At the rSCAN level, Zr$_2$HfCN$_2$ in No. 156 shows a theoretical energy band gap of 0.00 eV.
At the PBEsol level, GeO$_2$ in No. 92 (pressurized to 4 GPa) shows a theoretical energy band gap of 3.33 eV. In the lab, GeO2 (rutile, P42/mnm) at ambient pressure shows a band gap of 4.68 eV (10 K, optical absorption).
At the BLYP level, BiLiO$_3$ in No. 167 ((0001) plane strained biaxially by -1%) shows a theoretical energy band gap of 0.59 eV. In experiments on unstrained BiLiO3 (Pccn), the optical gap is 1.63 eV (diffuse reflectance).
According to HSE06@PBE, Ga$_2$TeSe in No. 160 (-3.6% (0001) biaxial strain, out-of-plane dimension fixed) has a theoretical energy band gap of 1.22 eV. Measurements on GaTe0.5Se0.5 (alloy, monoclinic, C2/m) find a band gap of 1.8 eV (nanostructure, photoluminescence).
At the PBEsol level, GaInSb$_2$ in No. 8 (+2.4% (100) biaxial strain, out-of-plane dimension fixed) shows a theoretical energy band gap of 0.00 eV. Experimentally, unstrained Ga0.5In0.5Sb (alloy, F-43m) has a band gap of 0.43 eV.
According to r2SCAN, NbBiBa$_2$O$_6$ in No. 123 (pressurized to 8 GPa) has a theoretical energy band gap of 0.00 eV. As measured, NbBiBa2O6 (double perovskite, R-3) has a band gap of 2.8 eV (film, 300 K, UV-vis-NIR absorption).
According to PBE0, In$_7$P$_4$As$_3$ in No. 8 ((001) plane strained biaxially by +2.4%) (remark: doubtful: the step to a band edge, which was taken from another method's bands, may not hold here) has a theoretical energy band gap of 1.11 eV.
According to LDA, GeSi$_4$C$_5$ in No. 160 ((0001) plane strained biaxially by -1.5%) has a theoretical energy band gap of 1.53 eV.
According to PBEsol, CoNiSi4 in R-3m (-1.6% biaxial strain in the (0001) plane) has a theoretical energy band gap of 0.00 eV.
According to PBE0@PBE, In₂GaAlN₄ (indium gallium aluminum nitride) in Pm (+3% biaxial strain in the (010) plane, other dimensions held) has a theoretical energy band gap of 2.04 eV.
According to TPSS, Mo2GeSi3 in Amm2 has a theoretical energy band gap of 0.00 eV.
At the PBEsol level, Co$_3$RuSi$_4$ in No. 146 (applied [0001]–[1$\bar{1}$00] shear of +1.5%) shows a theoretical energy band gap of 0.00 eV.
At the PBE0@PBE level, BN in F-43m shows a theoretical energy band gap of 6.49 eV. In experiments on it, the band gap is 6.4 eV (zincblende, 300 K, indirect).
According to HSE06, Al$_2$InSc$_2$N$_5$ in No. 44 (Imm2 configuration, 68% heteroatomic pairs) has a theoretical energy band gap of 2.53 eV.
According to r2SCAN, TaAlO$_4$ in No. 36 ((001) plane strained biaxially by +1.5%) has a theoretical energy band gap of 3.54 eV.
At the LDA level, ZnMgSiO$_4$ in No. 12 shows a theoretical energy band gap of 3.33 eV.